Calculated properties

| Crystal | Symmetry | Case | Theory | Remark | Atomic volume [A^3/atom] | experiment |
|---|---|---|---|---|---|---|
| SrZrO3 | Pm-3m | at 20 GPa | rigid-ion Morse (force field) | - | 13.2 | SrZrO3 (Pnma) at ambient pressure: volume = 13.79 Å³/atom (diffraction) |
| Ti<sub>2</sub>VCN<sub>2</sub> | No. 12 | C2/m-type ordering | PET-MAD-S 1.6 (machine-learned potential) | - | 9.4 | - |
| double perovskite Ba<sub>2</sub>MnMoO<sub>6</sub> | - | - | DFT-PBEsol | doubtful | 12.9 | volume = 13.69 Å³/atom (diffraction) |
| zinc-blende AlP | F-43m | -1% biaxial strain in the (110) plane | MACE-MPA-0 (machine-learned potential) | - | 20.4 | - |
| Mo<sub>6</sub>Cu<sub>7</sub> | No. 166 | biaxial ε<sub>∥</sub> = +2%, (0001) plane | MACE-MPA-0 (machine-learned potential) | - | 13.8 | - |
| Ir<sub>2</sub>Co<sub>3</sub> | No. 71 | biaxial ε<sub>∥</sub> = -1.5%, (001) plane | CHGNet 0.3.0 (machine-learned potential) | - | 12.2 | - |
| MgPbBi<sub>2</sub> | No. 123 | - | DFT (LDA) | - | 27.7 | - |
| NiAs-type RhTe | - | - | DFT-r2SCAN | - | 20.0 | volume = 19.51 Å³/atom (diffraction) |
| wurtzite BeSe | No. 186 | - | DFT-PBE | - | 17.5 | - |
| cubic ZrO<sub>2</sub> | - | - | DFT-r2SCAN | - | 11.0 | volume = 11.34 Å³/atom (diffraction) |
| NaNbO3 | R3c | - | DFT-PBEsol | - | 11.9 | volume = 11.93 Å³/atom (84 K, diffraction) |
| InAlAsSb | R3m | - | SevenNet-l3i5 (machine-learned potential) | - | 29.9 | - |